Computed values

InGaSb2 (space group P-4m2), 4 + 4 superlattice / SOGGA / volume: 31.2 Å³/atom
MgTi3N (space group Pm-3m) / PET-OMAD-S (machine-learned potential) / volume: 14.2 Å³/atom
cubic Ca4Ni (space group Pm-3m) / GGA-PBEsol / volume: 33.2 Å³/atom
hexagonal TaSi (space group P-6m2) / vdW-DF3-opt2 / volume: 16.0 Å³/atom
rhombohedral RbHS (space group R3m), at 3 GPa / BEEF-vdW / volume: 23.4 Å³/atom
tetragonal Ba2LaNbO6 (space group I4/m), +0.8% strain applied along the [100] axis / r2SCAN meta-GGA / volume: 16.2 Å³/atom [expt.: unstrained Ba2LaNbO6 (C2/m): volume = 15.61 Å³/atom (300 K, diffraction)]
tetragonal Co2HfSi2 (space group I4/mmm), biaxially strained by +1.5% in the (100) plane / HSE06 hybrid DFT / volume: 13.2 Å³/atom
Na4SeS (space group P4/mmm), 1 + 1 superlattice / PET-MAD-S 1.6+D3(BJ) (machine-learned potential) / volume: 23.7 Å³/atom
rock-salt CaTe (space group Fm-3m) / GGA-PBEsol / volume: 31.2 Å³/atom [expt.: volume = 31.93 Å³/atom (diffraction)]
monoclinic ZrTiO4Br4 (space group C2) / rVV10 / volume: 22.4 Å³/atom
TiNbMo3Al (space group Amm2) / PET-MAD-S 1.6 (machine-learned potential) / volume: 15.9 Å³/atom
hexagonal ScInSe2 (space group P6_3/mmc), biaxially strained by +1% in the (0001) plane / r²SCAN-L / volume: 25.9 Å³/atom
rhombohedral InB3N3P (space group R3m) / GGA-PBEsol / volume: 9.5 Å³/atom
trigonal V2Ru (space group P-3m1) / SCAN / volume: 13.1 Å³/atom
tetragonal CrMnAl (space group I4mm) / HISS / volume: 11.5 Å³/atom
tetragonal CdHgS2 (space group P-4m2), at 8 GPa / GGA-PBEsol / volume: 22.6 Å³/atom